Computed values

[HSE06@PBE] rock salt magnesium monoxide: computed energy band gap = 6.24 eV; vs expt.: band gap 7.83 eV
[HSE] α-quartz germanium(IV) oxide (0001) surface, 7.5 Å thick layer: computed energy band gap = 4.66 eV; vs expt.: bulk GeO2 (hexagonal, quartz type, P3121): band gap 6.6 eV
[rev-vdW-DF2] rhombohedral dibismuth triselenide [R-3m]: computed energy band gap = 0.19 eV; vs expt.: band gap 0.27 eV (tetradymite, 298 K)
[GGA-PBE] Mn2ZnAl [P4/mmm], (110) surface, 5.8 Å film: computed energy band gap = 0.00 eV
[PBE+D3(BJ)] CdZnS2 [R3m], (11-20) surface, 6.0 Å film: computed energy band gap = 2.02 eV
[PBE0@PBE] GeSiO4 (010) surface [Cmmm], 6.2 Å thick layer: computed energy band gap = 4.97 eV
[AM05] Mg5ZnO6 [C2/m]: computed energy band gap = 3.35 eV
[r²SCAN] Mo2Te3S [Cm], sheet, 3 layers: computed energy band gap = 0.28 eV
[HSE06@PBE] GaAlN2 (100) surface [Pmn2_1], 9.4 Å thick layer: computed energy band gap = 3.75 eV
[GGA-PBE] B3N2As [C2/m], (100) surface, 10.8 Å film: computed energy band gap = 0.00 eV
[PBE0@PBE] Li2KAgF4 [I-4]: computed energy band gap = 5.41 eV
[AM05] PdNiSi2 [Pmc21], (010) surface, 5.9 Å film: computed energy band gap = 0.00 eV
[PBE+D3] Cd2Mg3Zn5Te10 [Pm]: computed energy band gap = 1.25 eV
[GGA-PBE] CuPt-ordered Ga2PAs: computed energy band gap = 1.16 eV; vs expt.: GaP0.5As0.5 (alloy, F-43m): band gap 2.05 eV
[HSE06@PBE] Sn2GeSi3N8 [Pm]: computed energy band gap = 3.24 eV
[GGA-PBE] tetragonal BaFe2As2 [I4/mmm], (101) surface, 3.7 Å film (remark: doubtful): computed energy band gap = 0.00 eV; vs expt.: bulk BaFe2As2 (phase not stated): band gap 0 eV (a metal, no gap)
[r²SCAN] Ni2GeSi [P21]: computed energy band gap = 0.00 eV
[r²SCAN] WMo [C2/m], (100) surface, 4.4 Å film: computed energy band gap = 0.00 eV
[HSE06@PBE] 1T-stannic selenide [P-3m1], ultrathin sheet, number of layers: 1: computed energy band gap = 1.38 eV; vs expt.: bulk SnSe2 (CdI2 type, P-3m1): band gap 0.97 eV (single crystal, 300 K, indirect, forbidden transitions, optical absorption edge)
[GGA-PBEsol] Cs5Sr2BiSb2 (100) surface [I4mm], 9.0 Å thick layer (remark: doubtful: the cells may differ in a second way, such as a distortion that only some of them made, so their differences needn't come from the stated change): computed energy band gap = 0.00 eV
[WC] Sn2GeSi9 [Cm]: computed energy band gap = 0.20 eV
[HSE] Li2ScInO4 [I-4m2]: computed energy band gap = 4.54 eV
[HSE06@PBE] hexagonal LaCl3 [P63/m]: computed energy band gap = 6.72 eV; vs expt.: band gap 7.0 eV
[GGA-PBEsol] cubic perovskite potassium cadmium trifluoride: computed energy band gap = 2.89 eV
[DFT-LDA] PbSnSe2 [P4/nmm], (100) surface, 4.3 Å film: computed energy band gap = 1.21 eV
[GGA-PBE] Ti5CN4 [Immm]: computed energy band gap = 0.00 eV
[PBE0@PBE] CdZnTe2 (11-20) surface [R3m], 6.8 Å thick layer: computed energy band gap = 2.99 eV
[HSE06@PBE] rock salt calcium monoselenide: computed energy band gap = 3.07 eV; vs expt.: band gap 3.85 eV
[GW (G0W0 from PBE)] AlInP2 [P-4m2]: computed energy band gap = 2.10 eV; vs expt.: In0.5Al0.5P (zincblende random alloy, F-43m): smallest direct gap 2.6 eV (film, low-temperature optical absorption)
[SCAN] YAl3N4 [C2/m]: computed energy band gap = 2.30 eV
[r²SCAN] PbBr2 (plumbous bromide) [Cmce], ultrathin sheet, 4L: computed energy band gap = 2.99 eV; vs expt.: bulk PbBr2 (Pnma): band gap 4.1 eV (8 K, two-photon excitation spectroscopy)
[GGA-PBE] Ga2Al3As5 (11-20) surface [R3m], 8.1 Å thick layer: computed energy band gap = 1.10 eV